First-principles data

Within Boltzmann equation in r²SCAN, Rb<sub>10</sub>Cu<sub>2</sub>Cd<sub>3</sub>Sn<sub>3</sub>Sb<sub>2</sub> (#63) is found to have a share of the lattice thermal conductivity that is tunnelling between modes at 300 K by the Boltzmann equation in r2SCAN of 37.02 %, a ratio of the best direction's lattice thermal conductivity to the worst's at 300 K by the Boltzmann equation in r2SCAN of 1.32, a lattice thermal conductivity in its worst direction at 300 K by the Boltzmann equation in r2SCAN of 0.36 W/(m K), a mean width of the phonons, as a share of their frequency, at 300 K by the Boltzmann equation in r2SCAN of 5.68 % and a mean lattice thermal conductivity in r2SCAN at 300 K of 0.44 W/(m K). The (11-20) face of Ta<sub>5</sub>N<sub>6</sub> (#193) was studied in DFT-r2SCAN, where its surface energy equals 2.34 J/m2. (NO)(PF<sub>5</sub>)(PF<sub>6</sub>) (#1) was studied in r²SCAN+rVV10, where its calculated band gap equals 3.12 eV. Within DFT-PBEsol, Y<sub>6</sub>BeI<sub>12</sub> (#148) is found to have a calculated band gap of 0.36 eV. Within DFT-r2SCAN, CaBi<sub>3</sub>O<sub>7</sub> (#62) is found to have a volume of 15.5 Å³/atom. YTiRuO<sub>6</sub> (#149) was studied in r²SCAN, with HSE06's ε∞, where its highest vibration at Γ, with the longitudinal shift equals 756 cm⁻¹ and its static birefringence equals 2.57. Within r²SCAN+rVV10, Hg3As4O8 (P21/c) is found to have a bulk modulus of 31 GPa. The (110) surface of ZnSi2PN5 (Cm) was studied in DFT-r2SCAN, where its surface energy equals 2.01 J/m2. Li<sub>6</sub>CuV<sub>2</sub>O<sub>6</sub>F<sub>3</sub> (#2) was studied in r²SCAN+U, where its energy of formation equals -2.49 eV/atom. The (11-1) surface of MnBeB3 (P21/m) (no spin) was studied in DFT-r2SCAN, where its surface energy equals 2.26 J/m2. Within DFT-r2SCAN, CaZn<sub>2</sub>N<sub>2</sub> (#164) is found to have a shear modulus of 90 GPa and a Young's modulus of 221 GPa. TlBi (#11) was studied in r²SCAN+rVV10, where its shear modulus equals 9 GPa and its Young's modulus equals 25 GPa. Within DFT-r2SCAN, Zr<sub>4</sub>BeB<sub>7</sub> (#187) (spin-orbit: if heavy) is found to have a phonon-limited resistivity at 300 K along the best direction in r2SCAN, with any correction for spin-orbit coupling of 9.05 μΩ cm, a ratio of the highest to the lowest resistivity by direction in r2SCAN, with any correction for spin-orbit coupling of 1.31, a phonon-limited resistivity at 77 K by Ziman's formula in r2SCAN, with any correction for spin-orbit coupling of 0.51 μΩ cm, a rise of the phonon-limited resistivity with temperature at 300 K of 0.505 % per K, a Drude lifetime of the electrons at 300 K in r2SCAN, with any correction for spin-orbit coupling of 23.2 fs and a plasma energy in r2SCAN, with any correction for spin-orbit coupling of 4.63 eV. Within r²SCAN, without spin-orbit coupling, over all directions, KSbO(OH)4 (P-1) is found to have a mean electron mass of 0.49 m_e. Experimentally, YVO4 (I41/amd) has a band gap of 3.8 eV (zircon, single crystal, optical absorption and reflectance). Within DD-RSH-CAM with spin-orbit coupling, yttrium orthovanadate (YVO<sub>4</sub>) (#141) is found to have a calculated band gap of 6.11 eV. NiSn (#194) was studied in DFT-r2SCAN, where its density equals 8.67 g/cm³, its energy above competing phases equals -3 meV/atom, its cohesive energy equals 4.17 eV/atom and its states at Fermi level equals 0.48 per eV per atom.